Within DFT (LDA), YCo2Sb2 [I4/mmm] is found to have a net magnetic moment μ of 0.26 μ_B/atom.

As2CoLa [P4/nmm] (in the LaCoSb2 lattice) was studied in DFT-PBEsol, where its net magnetic moment μ equals 0.24 μ_B/atom.

Within DFT (r2SCAN), CuO7P2Zn [C2] is found to have a net magnetic moment μ of 0.09 μ_B/atom.

Br2Cl4CsIrRb [I-4m2] was studied in optB88-vdW (remark: doubtful: the smearing may have much effect on the result), where its net magnetic moment μ equals 0.00 μ_B/atom.

Ag3Sc3Te8V [R-3m] was studied in DFT (LDA), where its net magnetic moment μ equals 0.11 μ_B/atom.

Within r2SCAN+SOC, AlMn3V2 [P4/mmm] (remark: doubtful) is found to have a net magnetic moment μ of 0.73 μ_B/atom.

F6NiRu [P312] (uniaxially strained by -3% along [1-100], zero transverse strain) was studied in hybrid DFT (HSE06), where its net magnetic moment μ equals 0.50 μ_B/atom.

Within hybrid DFT (HSE06), MnFe8Pt2Ni [Pmm2] is found to have a net magnetic moment μ of 2.55 μ_B/atom.

Within DFT-PBEsol, Au2Co2InSb [P-6m2] is found to have a net magnetic moment μ of 0.16 μ_B/atom.

Fe3MnN4 [P-43m] was studied in MVS, where its net magnetic moment μ equals 0.42 μ_B/atom.

Within DFT-PBEsol, MnRhPtNi [Pmmm] is found to have a net magnetic moment μ of 0.96 μ_B/atom.

Lu2Fe2O3Se2 [I4/mmm] was studied in DFT-PBEsol, where its net magnetic moment μ equals 0.69 μ_B/atom.

Within sX-LDA, Re3S3SeTe2 [Cm] (remark: doubtful) is found to have a net magnetic moment μ of 0.11 μ_B/atom.

Within DFT (r2SCAN), Co5Mn3 [Pmm2] (under biaxial strain of +1.5% in the (001) plane) is found to have a net magnetic moment μ of 2.17 μ_B/atom.

LiMgPdSn-type CoFeGaMn was studied in DFT (LDA), where its net magnetic moment μ equals 0.77 μ_B/atom. As measured, CoFeGaMn (F-43m) has a saturation moment per atom of 0.8025 μB (5 K, SQUID magnetometry).

Sc5Co4In [P4/mmm] was studied in vdW-DF-cx (remark: doubtful), where its net magnetic moment μ equals 0.12 μ_B/atom.

CoPt2Sc3 [P4/mmm] was studied in PBEsol+SOC, where its net magnetic moment μ equals 0.06 μ_B/atom.

Within LAK, La2FeTe [R-3m] (on the lattice of La2GaTe) is found to have a net magnetic moment μ of 0.03 μ_B/atom.

Within hybrid DFT (HSE06), Cr2N4TiV [Pmm2] (at 1.5 gigapascals) (remark: doubtful) is found to have a net magnetic moment μ of 0.38 μ_B/atom.

Fe5NiPt4 [P4/mmm] was studied in DFT (r2SCAN), where its net magnetic moment μ equals 1.77 μ_B/atom.

Within vdW-DF2, Cr2TaNbC4 [P2/m] is found to have a net magnetic moment μ of 0.45 μ_B/atom.

La2Mn2Al2C [C2/m] (spins ferromagnetic) was studied in DFT (r2SCAN), where its net magnetic moment μ equals 0.54 μ_B/atom.

Within DFT-PBEsol, Cr4Se8Zr [P-3m1] ((0001) plane strained biaxially by +2.25%, remaining dimensions unchanged) is found to have a net magnetic moment μ of 0.85 μ_B/atom.

Within r2SCAN-L, C4H12Br2CuN20 [P4nc] (in the C4H12Cl2CuN20 lattice) is found to have a net magnetic moment μ of 0.03 μ_B/atom.